Calculated properties

Task: estimate the PBE+U result for MnBiS2Cl (space group C2/m) (+1% biaxial strain in the (001) plane).
Answer: total magnetic moment per atom 1.00 Bohr magnetons per atom

Q: What does LDA give for the Ti-Nb-Al compound TiNbAl₆ (space group C2/m)?
A: The a-axis length is 9.334 Å, the length of lattice vector b is 3.786 Å, the c is 7.579 Å, the mass density is 4.109 g/cm^3, the mean NN distance is 2.673 Å and the cell angle beta (conventional cell) is 114.0 °.

Task: estimate the PET-OMAD-S (machine-learned potential) result for PtZnSeTe (space group P4/mmm).
Answer: volume per atom 20.0 Å^3/atom

Task: estimate the PBEsol result for ordered Ta₀.₅Nb₀.₅P (space group Pc).
Answer: volume per atom 15.5 Å^3/atom

Task: estimate the PBE result for DyNi6Ga6 (space group P6/mmm).
Answer: a-axis length 5.045 Å and c 8.184 Å

Task: estimate the r2SCAN result for the Co-Pd-Ni compound Co₂PdNi₂ (space group R3̄m) (at 20 GPa).
Answer: density of states N(E) averaged over approximately EF ± 0.2 eV 0.996 states/eV per atom, degree of spin polarisation around EF -72.42 % and maximum spin magnetic moment on a single atom 1.924 Bohr magnetons

Task: estimate the r2SCAN result for InGa3As3Sb (space group Cm) (+4.5% uniaxial strain along [001], other dimensions held).
Answer: theoretical Eg 0.00 eV

Task: estimate the WC result for CdPbSe₂ (cadmium lead selenide) (space group R3̄m).
Answer: theoretical Eg 0.29 eV

Task: estimate the PET-OMAD-S (machine-learned potential) result for the Au-Cd compound Au₃Cd (space group Pm3̄m).
Answer: volume per atom 17.5 Å^3/atom
Measurements on Au3Cd (P4/mmm) find a volume of 17.46 Å³/atom (diffraction).

Q: What does WC give for Ca2P (space group R-3m) (-1.5% biaxial strain in the (0001) plane)?
A: The density of states N(E) averaged over approximately EF ± 0.2 eV is 0.576 states/eV per atom and the ⟨vF⟩ is 3.074 10⁵ m/s.

Q: What does PBE+D3(BJ) give for ScNbS₄ (scandium niobium sulfide) (space group I4̄)?
A: The electron effective mass is 1.52 m0.

Q: What does PBEsol give for LiNb2AgO6 (space group R32) (+2% uniaxial strain along [0001])?
A: The strain energy Es is 2.332 meV/atom and the applied uniaxial stress (σ > 0 for tension) is 3.560 GPa.

Q: What does PBEsol give for perovskite AlTi₃N (uniaxially strained by +1% along [110]) (remark: without LO-TO splitting)?
A: The top zone-centre optical mode is 668 cm^-1.

Task: estimate the MACE-MPA-0 (machine-learned potential) result for ordered Hf₀.₄Zr₀.₆O₂ (space group I4/mmm) (remark: without LO-TO splitting).
Answer: top zone-centre optical mode 690 cm^-1

Q: What does PBE+D3(BJ) give for WReSe3Te (space group P3m1)?
A: The elastic stiffness constant C33 is 67.08 GPa, the elastic stiffness constant C44 is 22.40 GPa and the Poisson's ratio (Hill) is 0.213.

Q: What does PBE give for a 2D form of Bi₃AsSe₆ (uniaxial strain of +2.4% parallel to the shortest primitive vector)?
A: The strain energy Es is 2.997 meV/atom and the in-plane uniaxial stress (+ tensile, − compressive) is 1.437 N/m.

Task: estimate the Stillinger-Weber (force field) result for a 2D form of ordered W₀.₅Mo₀.₅S₂ (isotropic in-plane strain of +0.75%).
Answer: strain energy Es 1.410 meV/atom and mean in-plane stress (σxx + σyy)/2 (negative in compression) 1.049 N/m

Task: estimate the PBE result for the Pd-Cu compound PdCu₃ (space group Pmmm).
Answer: density of states N(E) averaged over approximately EF ± 0.2 eV 0.312 states/eV per atom and ⟨vF⟩ 7.777 10⁵ m/s

Task: estimate the r2SCAN result for Lu4Ti3O12 (space group R-3) (-2% biaxial strain in the (0001) plane).
Answer: volume per atom 11.0 Å^3/atom

Task: estimate the PBEsol result for ordered AlP₀.₅Sb₀.₅ (space group R3m) (at 2 GPa).
Answer: a-axis length 4.066 Å, c 20.06 Å, mass density 3.586 g/cm^3, mean NN distance 2.428 Å, shortest Sb–X distance (X in the first shell) 2.570 Å and longest Sb–neighbour distance in the first coordination sphere 2.631 Å

Q: What does PET-MAD-S 1.6 (machine-learned potential) give for HfNbN₂ (hafnium niobium nitride) (space group C2/m)?
A: The formation energy is -1.59 eV atom⁻¹.

Task: estimate the PBEsol result for Sc2InHf2N5 (space group R-3m) (at 12 GPa).
Answer: density of states N(E) averaged over approximately EF ± 0.2 eV 0.051 states/eV per atom

Q: What does rSCAN give for TiGe (titanium germanide) (space group P6₃/mmc)?
A: The volume per atom is 21.3 Å^3/atom.

Q: What does PET-OMat-S (machine-learned potential) give for VSi₂C₂Sn (space group P3m1)?
A: The elastic stiffness constant C11 is 272.2 GPa, the elastic stiffness constant C12 is 98.41 GPa, the elastic stiffness constant C13 is 44.02 GPa, the elastic stiffness constant C33 is 373.3 GPa and the elastic stiffness constant C44 is -131.2 GPa.